Simulation summary

r²SCAN gives CaLa3Ir (space group P-1) an elastic constant (C45) of -3.0 GPa, an elastic constant (C46) of -0.7 GPa and an elastic constant (C56) of -1.2 GPa.
r2SCAN+rVV10 gives Ti3Te4Se2 (space group P3m1) an elastic constant (C11) of 90.6 GPa, an elastic constant (C12) of 22.6 GPa, an elastic constant (C13) of 13.0 GPa, an elastic constant (C33) of 36.8 GPa, an elastic constant (C44) of 13.1 GPa and an elastic constant (C14) of -4.5 GPa.
r2SCAN+rVV10 gives TeS (space group P1) an elastic constant (C11) of 25.9 GPa, an elastic constant (C12) of 10.4 GPa, an elastic constant (C13) of 20.0 GPa, an elastic constant (C22) of 21.0 GPa, an elastic constant (C23) of 20.6 GPa and an elastic constant (C33) of 76.4 GPa.
r2SCAN+rVV10 predicts that Cs$_{2}$ReO$_{3}$Cl$_{3}$ (space group Pnma) has an elastic constant (C44) of 7.0 GPa, an elastic constant (C55) of 10.7 GPa and an elastic constant (C66) of 7.3 GPa.
r²SCAN predicts that Y$_{2}$NiSn (space group P2$_{1}$/m) has an elastic constant (C46) of -1.5 GPa.
r²SCAN gives Zr2Cu2In (space group Cmmm) an elastic constant (C11) of 174 GPa, an elastic constant (C12) of 86.8 GPa, an elastic constant (C13) of 113 GPa, an elastic constant (C22) of 211 GPa, an elastic constant (C23) of 59.8 GPa and an elastic constant (C33) of 136 GPa.
r²SCAN predicts that TmPO4 (space group I41/amd) has an elastic constant (C11) of 309 GPa, an elastic constant (C12) of 34.2 GPa, an elastic constant (C13) of 107 GPa, an elastic constant (C33) of 403 GPa, an elastic constant (C44) of 87.6 GPa and an elastic constant (C66) of 23.3 GPa. Experiment gives it a C44 of 67 GPa (zircon, earlier measurement) and a C66 of 16 GPa (zircon, earlier measurement).
r²SCAN predicts that PtAgZn4 (space group C2/m) has an elastic constant (C44) of 48.2 GPa, an elastic constant (C55) of 41.2 GPa, an elastic constant (C66) of 46.9 GPa, an elastic constant (C15) of -18.8 GPa, an elastic constant (C25) of -6.6 GPa and an elastic constant (C35) of 32.6 GPa.
r2SCAN+rVV10 gives Ba$_{3}$PtS$_{2}$ (space group Immm) an elastic constant (C11) of 75.1 GPa, an elastic constant (C12) of 16.4 GPa, an elastic constant (C13) of 43.1 GPa, an elastic constant (C22) of 101 GPa, an elastic constant (C23) of 16.7 GPa and an elastic constant (C33) of 75.9 GPa.
r²SCAN predicts that BaIr$_{4}$In$_{6}$ (space group I$\bar{4}$2m) has an elastic constant (C11) of 147 GPa, an elastic constant (C12) of 88.8 GPa, an elastic constant (C13) of 89.7 GPa, an elastic constant (C33) of 165 GPa, an elastic constant (C44) of 38.3 GPa and an elastic constant (C66) of 25.2 GPa.
r²SCAN gives AgPtSbS3 (space group P212121) an elastic constant (C11) of 24.5 GPa, an elastic constant (C12) of 23.5 GPa, an elastic constant (C13) of 22.2 GPa, an elastic constant (C22) of 87.3 GPa, an elastic constant (C23) of 31.2 GPa and an elastic constant (C33) of 53.3 GPa.
r2SCAN+rVV10 predicts that Mg$_{3}$(TeO$_{3}$)$_{2}$Br$_{2}$ (space group C2/m) (remark: elastically unstable) has an elastic constant (C11) of 116 GPa, an elastic constant (C12) of 26.5 GPa, an elastic constant (C13) of 31.9 GPa, an elastic constant (C22) of 159 GPa, an elastic constant (C23) of 11.0 GPa and an elastic constant (C33) of 31.2 GPa.
r²SCAN gives LaMgPd (space group Pnma) an elastic constant (C44) of 25.7 GPa, an elastic constant (C55) of 20.3 GPa and an elastic constant (C66) of 22.1 GPa.
r2SCAN+rVV10 predicts that La$_{8}$GeSe$_{4}$S$_{3}$ (space group R$\bar{3}$m) has an elastic constant (C11) of 128 GPa, an elastic constant (C12) of 40.4 GPa, an elastic constant (C13) of 59.5 GPa, an elastic constant (C33) of 110 GPa, an elastic constant (C44) of 62.6 GPa and an elastic constant (C14) of -27.0 GPa.
r²SCAN gives Sc2RhSi3 (space group Cm) an elastic constant (C11) of 209 GPa, an elastic constant (C12) of 109 GPa, an elastic constant (C13) of 71.2 GPa, an elastic constant (C22) of 197 GPa, an elastic constant (C23) of 109 GPa and an elastic constant (C33) of 171 GPa.
r²SCAN gives SrCaCuO3 (space group C2/m) an elastic constant (C46) of 13.4 GPa.